{"compound": "(100)-oriented CoPTe surface", "space_group": "Pmn2_1, orthorhombic", "system": "5.4 Å film", "method": "DFT-r2SCAN", "work function [eV]": 4.9}
{"compound": "Co3Ni3Cu", "space_group": "P6_3/m, hexagonal", "system": "Pt dopant on a Ni site, 1 in 12", "method": "DFT-r2SCAN", "lattice constant a [Å]": 6.615, "lattice constant c [Å]": 4.057, "mean distance from the doped site to its 12 nearest neighbours [Å]": 2.542, "change in volume per atom [%]": 1.956}
{"compound": "Zr3GeO8", "space_group": "I-42m, tetragonal", "system": "Se dopant on a Ge site, 1 in 4", "method": "r2SCAN+rVV10", "substitution energy [eV]": 5.1}
{"compound": "TiMoSi4", "space_group": "C2/m", "system": "(001) surface, 7.1 Å film", "method": "HSE03", "density of states within about 0.2 eV of the Fermi level [states/eV per atom]": 0.455}
{"compound": "CdS (cadmium(II) sulfide)", "space_group": "R3m, rhombohedral", "system": "(11-20) face, 4.1 Å film", "method": "HSE12s", "calculated smallest direct gap [eV]": 3.318, "experiment": "bulk CdS (wurtzite, P63mc): band gap 2.42 eV (at Γ)"}
{"compound": "Au2Ag2SnBi", "space_group": "I4mm, tetragonal", "system": "neutral Sn antisite on the Bi site, 30-atom cell", "method": "DFT (LDA)", "density of states within about 0.4 eV of the Fermi level [states/eV per atom]": 0.341}
{"compound": "2H-niobium disulphide", "space_group": "P6_3/mmc, hexagonal", "system": "Se dopant on a Nb site, 1 in 8", "method": "MACE-MPA-0 (machine-learned potential)", "remark": "doubtful: it includes the strain energy of another functional's geometry", "substitution energy [eV]": 4.3}
{"compound": "Pb8Sn2Se6TeS3", "space_group": "Pm", "method": "DFT-PBEsol", "energy of mixing from Pb4SnSe3Te2 and Pb4SnSe3S2 in the R3m structure [meV/atom]": 7.698}
{"compound": "WMoS2Se2", "space_group": "Pmc2_1, orthorhombic", "system": "two-dimensional (2D) nanosheet, 2 layers", "method": "DFT (LDA)", "calculated band gap [eV]": 1.2, "experiment": "WMoS2Se2 (alloy, P63/mmc): optical gap 1.74 eV (nanostructure, UV-Vis absorbance)"}
{"compound": "HfCrFeAl", "space_group": "F-43m", "method": "r2SCAN+rVV10", "largest spin moment on one atom [μB]": 3.304}
{"compound": "La2NbO5", "space_group": "I4/m, tetragonal", "system": "Ta dopant on a Nb site, 1 in 4", "method": "DFT-PBEsol", "substitution energy [eV]": -0.4}
{"compound": "YTi2Ru3", "space_group": "P4/mmm", "system": "(110) surface, 4.4 Å film", "method": "DFT-r2SCAN", "work function [eV]": 4.0}
{"compound": "PdNb2S2Se4", "space_group": "C2/m", "method": "rVV10", "remark": "without LO-TO splitting", "highest zone-center phonon frequency [cm⁻¹]": 347}
{"compound": "(010)-oriented NbCoAl surface", "space_group": "Pnma, orthorhombic", "system": "5.8 Å film", "method": "DFT-PBEsol", "surface energy [J/m²]": 2.4}
{"compound": "(010)-oriented InAl3AsSb3 surface", "space_group": "Cm, monoclinic", "system": "10.8 Å film", "method": "DFT-HSE06", "ionization potential [eV]": 5.3}
{"compound": "(001)-oriented BiInS3 surface", "space_group": "Pnma, orthorhombic", "system": "13.0 Å film", "method": "DFT-HSE06", "mean distance to the nearest neighbour [Å]": 2.557, "distance between the film's outermost nuclei [Å]": 12.11, "shortest distance between two atoms [Å]": 2.518}